First-principles data

compound & symmetry & case & method & remark & result & measured \\
\hline
HfTi2VO8 & Pmmm & -2% uniaxial strain along [001] & PBEsol & - & distance from O to its farthest first-shell neighbor 2.037 Å; mean transverse strain ε_trans 0.277 % & - \\
tetragonal lead(II) oxide & - & - & rev-vdW-DF2 & - & volume 20 Å³/atom & volume 19.67 Å³/atom (182 K, diffraction) \\
AuScO2 (gold scandium oxide) & R-3m & - & PBE & - & volume 14 Å³/atom & - \\
TeSe5 & C2 & (010)-plane biaxial strain: +1% & PBEsol & - & cell length a 12.77 Å; cell parameter along the b axis 4.030 Å; c lattice constant 7.182 Å; crystal density 5.641 g/cc; mean NN distance 2.489 Å; minimum distance from Se to its nearest neighbors 2.441 Å & - \\
Li2PbHfSe4 (lithium lead hafnium selenide) & Pmm2 & - & PBE & - & E_f -1.0 eV per atom & - \\
TaW2Re intermetallic & F-43m & - & PBE+SOC & - & E_f -0.1 eV per atom & - \\
protactinium oxytribromide & C2/m & - & r2SCAN+D3(BJ) & without LO-TO splitting & highest phonon wavenumber at q = 0 (without LO–TO splitting) 579 1/cm & - \\
SnGeTe2 & Cm & (001)-plane biaxial strain: +1.5% & PBE0 & - & computed band-gap energy 1.0 eV & - \\
PtNi3Si4 (platinum nickel silicide) & Pm & (001)-plane biaxial strain: +1.5% & GFN1-xTB (tight binding) & doubtful: it relaxed to a cell whose proportions differ from the given one's by over 8% & E_strained − E_unstrained 1.677 meV atom⁻¹; mean biaxial stress (tension positive) 1.260 GPa & - \\
NbWCo4 intermetallic & P-6m2 & strained +2.4% in shear between [0001] and [1-100] & SevenNet-l3i5 (machine-learned potential) & - & E_strained − E_unstrained 1.265 meV atom⁻¹; shear stress τ 1.372 GPa & - \\
InGaAsSb & Pmm2 & -2.4% uniaxial strain along [100] & PBE & - & distance from Sb to its farthest first-shell neighbor 2.807 Å; mean transverse strain ε_trans 0.556 % & - \\
TiPbCSn & P3m1 & at 2 gigapascals & PBEsol & - & ΔV/V0 -2.642 % & - \\
NiCu2Al3 intermetallic & P4/mmm & - & PET-OMat-S (machine-learned potential) & - & K0 132 GPa & - \\
Mg5Zn2O7 (magnesium zinc oxide) & I4/mmm & - & SevenNet-l3i5 (machine-learned potential) & - & K0 151 GPa & - \\
MnFe2CoNi8 intermetallic & Pmmm & - & LDA & - & volume 10 Å³/atom & - \\
t-zirconia & - & at 5 gigapascals & PBEsol & - & volume 11 Å³/atom & ZrO2 (P42/nmc) at ambient pressure: volume 11.13 Å³/atom (diffraction) \\
MoReS3Se & P3m1 & (0001)-plane biaxial strain: -1.5%, cell clamped out of plane & PBE & - & computed band-gap energy 0.0 eV & - \\
stannite Cu2HgSnSe4 & I-42m & +3% shear strain between [100] and [001] & r²SCAN & - & mean NN distance 2.470 Å; minimum distance from Sn to its nearest neighbors 2.583 Å; distance from Sn to its farthest first-shell neighbor 2.593 Å & - \\
Cr4S3Se3 & R3 & ε = +1.6% along [0001], all other strain components zero & PBE & - & maximum atom-resolved spin moment 3.185 μB & - \\
BiPb2TaO6 & C2/m & - & PBE & - & average electron effective mass 0.45 m₀ & - \\
hafnium nitride iodide & - & sheet & HSE06@PBE & - & computed minimum direct band gap 3.026 eV & - \\
Ag4SrCS & P-6m2 & at the lattice parameters of Na4SrCS & PBEsol & - & mean NN distance 2.348 Å; Ag-site bond distance averaged over the first neighbor shell 3.055 Å & - \\
rock-salt zirconium nitride & - & - & r²SCAN & - & volume 12 Å³/atom & volume 11.99 Å³/atom (diffraction) \\
PbTi3O8 (lead titanium oxide) & Cmmm & - & PBEsol & - & volume 11 Å³/atom & - \\
CaTiCd4Sb4 (calcium titanium cadmium antimonide) & P2/m & -1.2% [010] uniaxial strain & PBE & - & N(E) within ~0.2 eV of EF 0.371 states/eV per atom; spin polarization near the Fermi level 79.38 %; maximum atom-resolved spin moment 1.852 μB & - \\
Ge3SiO8 & P2/m & (100)-plane biaxial strain: -1% & PBE & - & computed minimum direct band gap 1.954 eV & - \\
In2O3 & Pbcn & - & HSE06@PBE & - & computed band-gap energy 2.2 eV & In2O3 (Ia-3): optical gap 3.7 eV \\
In3GaSe2S2 & R3m & (0001)-plane biaxial strain: +0.8% & MACE-MPA-0+D3(BJ) (machine-learned potential) & - & volume 28 Å³/atom & - \\
Ge3C & Cm & - & SCAN & - & computed band-gap energy 0.0 eV & - \\
AlB3N3As & Pmm2 & - & revPBE+D3(BJ) & doubtful & N(E) within ~0.2 eV of EF 0.108 states/eV per atom & - \\
K5AgS3 & P-62m & - & MACE-MPA-0 (machine-learned potential) & doubtful: the cell is unstable against strain in DFT & c11 29.29 GPa; c12 30.47 GPa; c13 2.33 GPa; c33 30.83 GPa; c44 -11.54 GPa & - \\
cadmium sulfide & P63mc & at 4.5 gigapascals & PET-MAD-S 1.6 (machine-learned potential) & - & volume 24 Å³/atom & CdS (F-43m) at ambient pressure: volume 24.81 Å³/atom (diffraction) \\